| crystal | symmetry | method | remark | result | lab value |
|---|---|---|---|---|---|
| orthorhombic perovskite SrTcO₃ | #62 | r²SCAN | - | calculated Eg (direct) 1.44 eV | - |
| Ca₃Ga₂O₆ (calcium gallium oxide) | #139 | HSE06 | - | calculated Eg (direct) 4.22 eV | - |
| Ga₄SnSb₂Te | #121 | HSEsol | - | calculated Eg (direct) 0.81 eV; theoretical density 5.59 g/cm3; formation energy ΔEcp relative to the most competing phases 19 meV per atom | - |
| monoclinic HfO₂ | - | PBE0 | - | calculated Eg (direct) 6.55 eV; theoretical density 10.08 g/cm3; formation energy ΔEcp relative to the most competing phases -380 meV per atom | smallest direct gap = 5.61 eV (monoclinic, powder, 300 K, diffuse reflectance), density = 10.108 g/cm³ (monoclinic, baddeleyite type, 298 K, X-ray density) |
| Ba₃Sc₄O₉ (barium scandium oxide) | #166 | PBE0 | - | calculated Eg (direct) 6.02 eV; bandgap calculated with spin–orbit coupling (SOC) 5.71 eV; theoretical density 5.33 g/cm3; formation energy ΔEcp relative to the most competing phases -10 meV per atom | - |
| BaTe₂O₆ | #63 | HSE06 | - | calculated Eg (direct) 3.97 eV | - |
| TlBrF | #127 | HSE06 | - | calculated Eg (direct) 2.96 eV | - |
| BaDy2O4 | Pnma | r2SCAN0 | 4f levels left out | calculated Eg (direct) 5.85 eV | - |
| Tl₄ThSe₄ (thallium thorium selenide) | #12 | HSE06+D3 | - | calculated Eg (direct) 1.93 eV; theoretical density 8.48 g/cm3; formation energy ΔEcp relative to the most competing phases -16 meV per atom | - |
| CaMn₂As₂ (calcium manganese arsenide) | #164 | HSE06 | - | calculated Eg (direct) 2.14 eV; bandgap calculated with spin–orbit coupling (SOC) 0.95 eV | - |
| CaCr₃(P₂O₇)₂ | #14 | r2SCAN+U | - | calculated Eg (direct) 2.03 eV | - |
| Ag₂ZnGeTe₄ | #82 | HSE06 | - | calculated Eg (direct) 0.88 eV | - |
| Pb₃CrO₆ (lead chromium oxide) | #36 | HSE06 | - | calculated Eg (direct) 2.40 eV; bandgap calculated with spin–orbit coupling (SOC) 2.38 eV | - |
| Li₇NbO₆ (lithium niobium oxide) | #146 | HSE06 | - | calculated Eg (direct) 5.61 eV; bandgap calculated with spin–orbit coupling (SOC) 5.36 eV | - |
| Ca₂PtO₄ (calcium platinum oxide) | #55 | HSE06 | - | calculated Eg (direct) 3.24 eV; bandgap calculated with spin–orbit coupling (SOC) 2.92 eV; theoretical density 6.44 g/cm3; formation energy ΔEcp relative to the most competing phases 13 meV per atom | - |
| Zn₂GaO₂N | #36 | HSE06+D3 | - | calculated Eg (direct) 2.46 eV; bandgap calculated with spin–orbit coupling (SOC) 2.46 eV; theoretical density 5.95 g/cm3; formation energy ΔEcp relative to the most competing phases 6 meV per atom | - |